| Compound | Space group | System | Method | Remark | Theoretical band gap [eV] | expt. |
|---|---|---|---|---|---|---|
| BCPdY | - | thin film exposing the (100) face, thickness t ≈ 9 Å (ordered-cell indices), Rh substitution at the outermost Pd sites | HSE06 | - | 0.00 | - |
| Sr2UCu2S5 (strontium uranium copper sulfide) | C2/m | (010) facet, slab thickness = 7.8 Å | HSEsol | - | 0.73 | - |
| V4Al3 | I4/mmm | (100) surface, 6.2 Å film | PBEsol | - | 0.00 | - |
| Pt5Al intermetallic | Cmmm | (010) facet, slab thickness = 17.5 Å | HSE06 | - | 0.00 | - |
| KBaSb | F-43m | (110) surface, 8.6 Å film | PBEsol | - | 0.62 | - |
| B19 MoRh | - | - | HSE06 | - | 0.00 | MoRh (phase not stated): band gap = 0 eV (a metal, no gap) |
| Fe2PtNi intermetallic | I-4m2 | (100) facet, slab thickness = 3.7 Å | HSEsol | - | 0.00 | - |
| HfNiGe2 (hafnium nickel germanide) | P4/nmm | (100) facet, slab thickness = 9.5 Å | HSE06 | - | 0.00 | - |
| ordered VSe0.25S0.75 | Pm | - | vdW-DF-C09 | - | 0.00 | - |
| cotunnite lead(II) chloride | Pnma | (001) facet, slab thickness = 10.0 Å | HSE06 | - | 3.79 | bulk PbCl2 (orthorhombic, Pnma): band gap = 4.88 eV (298 K) |
| Rh2B (rhodium boride) | - | thin film exposing the (001) face, ~8 Å thick, outermost Rh replaced by Au | HSE06 | - | 0.00 | - |
| ScAg8 intermetallic | I4/mmm | (110) facet, slab thickness = 6.1 Å | HISS | - | 0.00 | - |
| thallium(I) triiodide | Pnma | (010) facet, slab thickness = 12.4 Å | HSE12s | - | 2.57 | - |
| Li2SrSnSe4 (lithium strontium tin selenide) | I-42m | (100) facet, slab thickness = 10.5 Å | PBEsol+D3(BJ) | - | 2.07 | - |
| ordered Cd0.5Hg0.5S | R-3m | (10-10) facet, slab thickness = 5.9 Å | HSEsol | - | 1.04 | - |
| MgBeSe2 (magnesium beryllium selenide) | I-42d | - | r²SCAN | - | 3.26 | - |
| HISeZr | R3m | - | HSE12s | - | 2.27 | - |
| Heusler Co2MnGa | Fm-3m | (110) surface, 6.0 Å film | rSCAN | - | 0.00 | bulk Co2MnGa (Fm-3m): band gap = 0 eV (a metal, no gap) |
| Sc2FeCo3 intermetallic | - | thin film exposing the (10-10) face, thickness t ≈ 8 Å (ordered-cell indices), Nb substitution at the outermost Sc sites | AM05 | - | 0.00 | - |
| Lu2Pt | Pnma | (010) surface, 9.2 Å film | r2SCAN+SOC | - | 0.00 | - |
| BaMnPtO6 (barium manganese platinum oxide) | P312 | (11-20) facet, slab thickness = 5.1 Å | HISS | doubtful: the cells may be in different spin or electronic states, so their differences needn't come from the stated change | 2.72 | - |
| Hg | P63/mmc | (10-11) surface, 10.0 Å film | r²SCAN | - | 0.00 | bulk Hg (solid, R-3m): band gap = 0 eV (a metal, no gap) |
| CaRhBi | Pnma | (010) surface, 7.0 Å film | HSE06 | - | 0.00 | - |
| TlHCl2 | P21/m | sheet, 3 layers | SCAN+rVV10 | - | 3.58 | - |